First-principles data

HSE06 run on KLiTe2 (space group P63/mmc) finished: calculated smallest valence-to-conduction band gap at the same k-point = 0.751 eV
rigid-ion Morse (force field) run on ZnSiO3 (space group R32), -3% strain along the [0001] axis, no transverse cell relaxation finished: energy difference ΔE with respect to the unstrained lattice = 12.33 meV per atom, longitudinal stress in uniaxial tension (+) or compression (−) = -14.98 GPa
LDA run on Ti2AlCu (space group P4/mmm) finished: calculated band gap = 0.00 eV
PBEsol run on MgI2, nanosheet, uniaxially strained in-plane by +1.6%, normal to a shortest lattice vector, remaining dimensions unchanged finished: wavenumber of the lowest-lying optical phonon at the Brillouin zone centre (negative if imaginary) = 61.61 cm⁻¹
Stillinger-Weber (force field) run on zincblende ZnS, (001) plane strained biaxially by -1.2% finished: cell volume per atom = 19.6 Å^3/atom; vs measured: unstrained ZnS (F-43m): volume 19.78 Å³/atom (diffraction)
PBEsol run on 2H-BaMnO3 (space group P63/mmc) finished: net spin moment = 0.60 μB per atom
PBEsol run on YZn5 (space group P6/mmm) finished: cell volume per atom = 16.2 Å^3/atom; vs measured: volume 17.00 Å³/atom (diffraction)
r2SCAN run on VN (space group P63/mmc), (0001) plane strained biaxially by -3% finished: a = 2.666 Å, cell length c = 5.341 Å, theoretical density = 6.559 g/cm3, avg. NN distance r_NN = 2.038 Å, min. V–1NN distance = 2.038 Å, distance from V to its farthest first-shell neighbor = 2.038 Å; vs measured: unstrained VN (cubic, Fm-3m): density 6.11 g/cm³
LDA run on 2H-MoTe2 (space group P63/mmc) finished: electron effective mass = 0.49 mₑ
r2SCAN run on Sr3Mn2WO9 (space group P63mc) finished: net spin moment = 0.53 μB per atom
PBEsol run on HfVN2 (space group P-6m2) finished: formation energy = -1.35 eV/atom
PET-OMAD-S (machine-learned potential) run on Sr4In2PN (space group Amm2), -2% strain applied along the [100] axis finished: cell volume per atom = 28.9 Å^3/atom
PBEsol run on Pd2Ni2SiGe3 (space group Pm), (001) plane strained biaxially by +1.5% finished: a = 5.566 Å, unit cell dimension b = 3.538 Å, cell length c = 5.850 Å, theoretical density = 8.306 g/cm3, avg. NN distance r_NN = 2.389 Å, min. Ge–1NN distance = 2.396 Å
SevenNet-l3i5 (machine-learned potential) run on Hf2CN (space group Cm) finished: E − E(C2/m ordering) = -7.701 meV per atom
GFN1-xTB (tight binding) run on Ge5Sn7 (space group Pmm2) finished: cell volume per atom = 29.2 Å^3/atom
PBE+U run on Na2BaFe4F12 (space group Cm) finished: a = 11.60 Å, unit cell dimension b = 8.028 Å, cell length c = 8.204 Å, β (conventional cell) = 134.9 deg
GW (G0W0 from PBEsol) run on zincblende AlP finished: calculated band gap = 2.30 eV; vs measured: band gap 2.45 eV (300 K)
PBEsol run on Zr4Al3C6 (space group P63/mmc) finished: formation energy = -0.66 eV/atom
PBE run on InGaScAlO6 (space group R3), +3% uniaxial strain along [0001], other dimensions held finished: avg. NN distance r_NN = 2.003 Å, min. In–1NN distance = 2.123 Å, distance from In to its farthest first-shell neighbor = 2.316 Å
PBEsol run on GaAl5P6 (space group Pm), on the lattice of GaAl5As6 finished: avg. NN distance r_NN = 2.458 Å, average distance from the P site to its 4 nearest neighbors = 2.459 Å
PET-OMat-S (machine-learned potential) run on NaAgClI (space group R3m), at 2 GPa finished: cell volume per atom = 25.7 Å^3/atom
rVV10 run on Ca2BiNbO6 (space group Pmm2) finished: formation energy = -2.51 eV/atom
CHGNet 0.3.0 (machine-learned potential) run on B1 CsCl, -0.5% strain applied along the [111] axis finished: cell volume per atom = 45.0 Å^3/atom; vs measured: unstrained CsCl (Fm-3m): volume 43.24 Å³/atom (diffraction)
PBEsol run on Sn3C2Ge (space group P63mc) finished: average DOS within approximately ±0.4 eV of the Fermi level = 0.224 states/eV per atom
r2SCAN run on cubic BiGaO3 finished: Hill shear modulus = 107.4 GPa, E_Hill = 273.7 GPa, C11 = 335.5 GPa, C12 = 135.7 GPa, C44 = 112.6 GPa
PBEsol run on CsCl-type SiRu finished: theoretical density = 8.664 g/cm3, avg. NN distance r_NN = 2.524 Å, a = 2.914 Å, average distance from the Si site to its 8 nearest neighbors = 2.524 Å; vs measured: density 8.5 g/cm³ (β, B2), a = 2.9 Å (α, CsCl type)
PET-OMAD-S+D3(BJ) (machine-learned potential) run on Cd2STe (space group P3m1), +1% strain applied along the [11-20] axis finished: cell volume per atom = 28.3 Å^3/atom
EAM (force field) run on Nb (space group Im-3m), at 4 GPa finished: cell volume per atom = 17.7 Å^3/atom; vs measured: Nb (Im-3m) at ambient pressure: volume 17.98 Å³/atom (diffraction)
LDA run on Hf4PtSi3 (space group Pm), (001) plane strained biaxially by +1.5% finished: average DOS within approximately ±0.2 eV of the Fermi level = 0.598 states/eV per atom
r2SCAN run on LiPdGa2 (space group Pm-3m) finished: cell volume per atom = 14.6 Å^3/atom; vs measured: LiPdGa2 (Fm-3m): volume 13.87 Å³/atom (diffraction)
SCAN run on BaSrRu2O6 (space group Imm2) finished: average DOS within approximately ±0.2 eV of the Fermi level = 0.244 states/eV per atom, spin polarization near E_F = -98.58 %, highest spin moment of any atom = 1.367 μB
PBEsol run on FeCo7 (space group P4/mmm), -0.5% strain applied along the [100] axis finished: cell volume per atom = 10.5 Å^3/atom